Formula, Symmetry, System, Functional, Mean electron mass [electron masses], experimental value
Ga2AlN3, "P3m1, #156", -, rSCAN, 0.22, -
rock-salt SrTe, Fm-3m, -, MS2, 0.36, -
zinc oxide, "F-43m, #216", under an applied pressure of 9 GPa, DFT (r2SCAN), 0.19, "ZnO (phase not stated) at ambient pressure: electron mass 0.24 m_e (single crystal, bare mass, magnetic field perpendicular to c, cyclotron resonance)"
rhombohedral perovskite potassium niobate, -, -0.75% (0001) biaxial strain, DFT (PBEsol), 0.61, -
BeZnSe2, R3m, +1.5% biaxial strain in the (0001) plane, DFT (r2SCAN), 0.17, -
YGaN2, "P-4m2, #115", -, DFT (PBEsol), 0.22, -
cassiterite (tin dioxide), -, +1.5% (001) biaxial strain, DFT (PBEsol), 0.18, unstrained SnO2 (P42/mnm): electron mass 0.3 m_e (density-of-states)
zinc-blende SiGe, F-43m, -1% biaxial strain in the (001) plane, WC, 0.26, -
delafossite AgInO2, R-3m, +0.5% biaxial strain in the (0001) plane, SCAN, 0.32, -
c-boron nitride, -, +0.5% (111) biaxial strain, non-SCC DFTB (tight binding), 0.53, -
cubic SrF2, Fm-3m, +1.5% biaxial strain in the (110) plane, vdW-DF-cx, 0.50, -
rhombohedral BaTiO3, R3m, -1.5% uniaxial strain along [0001], DFT (r2SCAN), 0.93, "unstrained BaTiO3 (phase not stated): electron mass 10 m_e (smallest effective mass, slightly oxygen-deficient)"
hexagonal lithium phosphide, -, -, PBE+D3, 0.29, -
CuAu-ordered GaAlN2, P-4m2, "+2.4% biaxial strain in the (001) plane, other dimensions held", DFT (LDA), 0.25, -
cubic perovskite potassium magnesium fluoride, -, -, DFT (r2SCAN), 0.52, -
zinc-blende ZnSe, F-43m, -, DFT (PBEsol), 0.09, electron mass 0.17 m_e (cubic)
MgZnSe2, "R-3m, #166", -, GLLB-SC, 0.25, -
beta-cristobalite silica, "I-42d, #122", -, DFT (PBEsol), 0.55, "SiO2 (amorphous): electron mass 0.5 m_e (film, tunnelling effective mass, thermally grown thin oxide, Fowler-Nordheim tunnelling)"
AlB2N2P, P3m1, -, LAK, 0.42, -
zinc-blende CdSe, F-43m, "+1% biaxial strain in the (001) plane, other dimensions held", DFT (PBE), 0.06, "CdSe (F-43m): electron mass 0.119 m_e (film, doped, 10.5 nm, 4.2 K, cyclotron resonance)"
Cd3S2Se, I-4m2, -, PBEsol+D3, 0.10, -
CaMg2Bi2, P-3m1, -, DFT (PBE), 0.04, -
MgZn2SSe2, "I-4m2, #119", -, DFT (PBE), 0.15, -
Cu3TaS4, I-42m, -, DFT (r2SCAN), 0.50, -